Calculated properties

orthorhombic perovskite NaMnF₃ | vdW-DF2 (remark: in its own antiferromagnetic order) | net spin moment: 0.00 μ_B/atom
YGa (Cmcm) | rev-vdW-DF2 | net spin moment: 0.00 μ_B/atom
γ′-Ni₃Al | vdW-DF2 | net spin moment: 0.18 μ_B/atom [experiment: saturation moment per atom 0.0575 μB (L12)]
FeGe(OH)₆ (P1) | r2SCAN+rVV10 | net spin moment: 0.14 μ_B/atom
rutile-type OsO₂ | vdW-DF2 | net spin moment: 0.00 μ_B/atom
LaIr₃ (R3̄m) | rev-vdW-DF2 | net spin moment: 0.00 μ_B/atom
ThRh₃ (Pm3̄m) | PBE | net spin moment: 0.00 μ_B/atom
Co₂FeGa (Fm3̄m) | r2SCAN+rVV10 | net spin moment: 1.29 μ_B/atom [experiment: saturation moment per atom 1.29 μB]
GdIr₂ (Fd3̄m) | BEEF-vdW | net spin moment: 2.34 μ_B/atom [experiment: saturation moment per atom 2.3 μB (MgCu2 type, 0 K)]
Tl₂CeP₂S₇ (P2₁/c) | r2SCAN+D3 (remark: D3 may have made this false) | net spin moment: 0.08 μ_B/atom
Eu₂W₃O₁₂ (C2/c) | r2SCAN0 | net spin moment: 0.71 μ_B/atom
brownmillerite Ca₂Fe₂O₅ | r2SCANh (remark: in its own antiferromagnetic order) | net spin moment: 0.00 μ_B/atom
W5Si3-type Cr₅Si₃ | HSE06 (remark: in its own antiferromagnetic order) | net spin moment: 0.00 μ_B/atom
V6O13 (C2/m) | r2SCANh | net spin moment: 0.21 μ_B/atom
chalcopyrite AgFeSe₂ | AM05 (remark: in its own antiferromagnetic order) | net spin moment: 0.00 μ_B/atom
MgCr₂O₄ (Cmcm) | optB86b-vdW (remark: in its own antiferromagnetic order) | net spin moment: 0.00 μ_B/atom
inverse Heusler Fe₂CoSi (F4̄3m) | r2SCAN | net spin moment: 1.31 μ_B/atom [experiment: saturation moment per atom 1.22 μB (polycrystal, 5 K, SQUID magnetometry at 5 T)]
rutile-type CoF₂ | vdW-DF-cx (remark: in its own antiferromagnetic order) | net spin moment: 0.00 μ_B/atom
FeAl (Pm-3m) | rev-vdW-DF2 | net spin moment: 0.34 μ_B/atom
inverse spinel CoFe₂O₄ (Imma) | rev-vdW-DF2 | net spin moment: 0.43 μ_B/atom [experiment: CoFe2O4 (spinel, Fd-3m): saturation moment per atom 0.529 μB (0 K)]
Nb (Im3̄m) | vdW-DF2 | net spin moment: 0.00 μ_B/atom
spinel CdCr2S4 (Fd-3m) | rVV10 | net spin moment: 0.86 μ_B/atom [experiment: saturation moment per atom 0.843 μB (spinel)]
Na₂MnGe₂Se₆ (I4/mcm) | revPBE (remark: in its own antiferromagnetic order) | net spin moment: 0.00 μ_B/atom
Ni₃S₄ (Fd3̄m) | vdW-DF-cx | net spin moment: 0.00 μ_B/atom